Formula	Symmetry	System	measured	Functional	Remark	Electron affinity [eV]
TlBS3	P21/c	(010) surface, 11.8 Å film	-	DFT-PBEsol	-	2.94
Al₄N₃F₃(100) surface	C2	12.2 Å film	-	DFT-PBEsol	-	3.22
4H-SiC(101̄0) surface	-	5.4 Å film, hydrogen-capped	-	DFT (LDA)	-	1.87
AgCu₂Cl₃(100) surface	I4̄m2	5.7 Å film	-	DFT-PBEsol	-	3.93
wurtzite GaN(101̄0) surface	-	11.2 Å film	electron affinity 4.06 eV ((10-10) face, scanning tunnelling spectroscopy in vacuum)	revPBE+D3(BJ)	-	3.99
Sc₂Ge₂S₅	P3̄m1	two-dimensional structure, 2 layers	-	vdW-DF-cx	-	4.92
NaLiSe(110) surface	F4̄3m	4.6 Å film	-	HSE06@PBE	doubtful: the cells may differ in a second way, such as a distortion that only some of them made, so their differences needn't come from the stated change	1.78
PbBr₂	Cmce	two-dimensional structure, 1 layer	-	r2SCAN+rVV10	-	4.07
Li4GeSiS6	Cm	(010) surface, 11.8 Å film	-	PBE+D3	-	3.64
MgCdHgTe₃(010) surface	Imm2	6.9 Å film	-	DFT-PBEsol	-	3.87
GeSiO₄(100) surface	Cmmm	15.3 Å film	-	DFT-PBE	-	5.41
Ga₅PAs₄(112̄0) surface	R3m	6.0 Å film	-	DFT (LDA)	-	4.86
WSe₂	-	two-dimensional structure	-	DFT-PBEsol	-	3.68
In₂AlP₂Sb(010) surface	Imm2	6.4 Å film	-	DFT-r2SCAN	-	4.71
V2TaAsS6	Cm	sheet, 1 layer	-	rev-vdW-DF2	doubtful	3.71
wurtzite ZnS	P63mc	(11-20) surface, 5.8 Å film	ZnS (zincblende, F-43m): electron affinity 3.9 eV	DFT-PBEsol	-	3.61
zinc-blende ZnSe(110) surface	-	12.0 Å film	electron affinity 4.12 eV ((110) face, photoemission ionisation energy minus band gap)	DFT-PBEsol	-	3.96
Sn₃ZnO₄	Amm2	two-dimensional structure, 1 layer	-	PBE+D3	doubtful	2.59
Bi₂O₂Se(101) surface	I4/mmm	3.7 Å film	-	HSE06@PBE	-	3.23
2H-CdI₂	-	two-dimensional structure, 4 layers	-	PBE+D3(BJ)	-	3.91
Sb₆SSe₂Te₆	Cm	two-dimensional structure, 2 layers	-	PBE+D3(BJ)	doubtful	4.04
CdZnTe2	P3m1	(11-20) surface, 6.8 Å film	-	HSEsol	-	3.42
GeSb₂STe₃	-	two-dimensional structure	-	vdW-DF-C09	doubtful	4.23
CdZn₄S₄Te(112̄0) surface	R3m	8.0 Å film	-	PBE+D3(BJ)	-	3.63
hexagonal Na3Bi	P63/mmc	(0001) surface, 9.6 Å film	-	WC	-	2.64
chalcopyrite CuInS2	I-42d	(110) surface, 5.8 Å film	CuInS2 (chalcopyrite, I-42d): electron affinity 4.04 eV	DFT (LDA)	-	4.40
GaAlSb2	R3m	(11-20) surface, 8.8 Å film	-	DFT-HSE06	-	3.77
GeSb₂Te₄	-	two-dimensional structure	-	HSE03	doubtful	4.67
Hf₂N₂S(112̄0) surface	P6₃/mmc	7.1 Å film	-	DFT-PBEsol	-	4.37
WS₂	P6₃/mmc	two-dimensional structure, 1 layer	WS2 (R3m): electron affinity 3.62 eV (film, 1 layer, inverse photoemission with UPS)	DFT (LDA)	-	4.04
4H-SnS₂	-	two-dimensional structure, 1 layer	SnS2 (P-3m1): electron affinity 4.2 eV	PBE+D3(BJ)	-	5.18
InGaAlAs₃(100) surface	Imm2	8.2 Å film	-	DFT-PBEsol	-	4.10